compound	space group	system	functional	remark	workfunction [eV]	experimental value
S5Sn2TaTe	-	free-standing 2D crystal	r²SCAN	doubtful	5.51	-
GaBNSb	P3m1	(11-20) surface, 8.6 Å film	PBE+D2	-	4.26	-
CoCuAl	F-43m	(110) surface, 5.8 Å film	GGA-PBEsol	doubtful	4.58	-
C3Hf2Ti	#164	(10-10) face, t_film = 5.5 Å	r²SCAN	-	3.78	-
LaFeSi	P4/nmm	(100) surface, 8.1 Å film	GGA-PBEsol	doubtful	3.27	LaFeSi (P4/nmm): work function = 3.2 eV (powder)
β-tin	-	(001) face, t_film = 11.3 Å	GGA-PBE	-	4.06	Sn (white tin, I41/amd): work function = 4.4 eV
B2 TiZn	-	(110) face, t_film = 4.4 Å	GGA-PBEsol	-	4.42	-
AuHf2	-	(001) thin film, approx. thickness 12 Å, Zr instead of the outermost Hf	LDA	-	4.22	-
rock-salt CrN	Fm-3m	(110) surface, 4.3 Å film	RPBE	not the ground state	4.32	-
TiCo2Al	P4/mmm	(110) surface, 4.2 Å film	GGA-PBE	-	4.46	-
AuCuSn2	#44	(010) face, t_film = 5.3 Å	LDA	-	4.45	-
strontium disilicide	#212	(001) face, t_film = 9.7 Å	r2SCAN+D4	-	3.58	-
HfTiC2	P4/mmm	(110) surface, 4.5 Å film	GGA-PBE	doubtful	3.43	-
Ge2NiRu	#31	(010) face, t_film = 17.0 Å	GGA-PBEsol	-	4.45	-
NiAl4	I4/m	(110) surface, 4.3 Å film	GGA-PBE	-	4.39	-
GeSiTi	#43	(010) face, t_film = 4.3 Å	RPBE	-	3.78	-